{"formula": "Pd3Pt2", "sg": "No. 139", "xc": "EAM (force field)", "compression modulus [GPa]": 253}
{"formula": "ZrIrSb", "sg": "F-43m", "case": "-3.6% biaxial strain in the (001) plane, other dimensions held", "xc": "GGA-PBEsol", "calculated energy band gap [eV]": 1.36, "expt.": "unstrained ZrIrSb (F-43m): optical gap = 1.9 eV (diffuse reflectance)"}
{"formula": "Ba6S5Te", "sg": "No. 12", "case": "[001], [010] shear strain component = +4.5%", "xc": "GGA-PBEsol", "lowest ω_opt(Γ) (< 0 if imaginary) [cm-1]": 59.70, "average ε∞": 5.271, "directionally averaged long-wavelength refractive index": 2.296}
{"formula": "Cs2I6KMo", "sg": "No. 225", "xc": "AM05", "atomic volume [Å3/atom]": 46.6}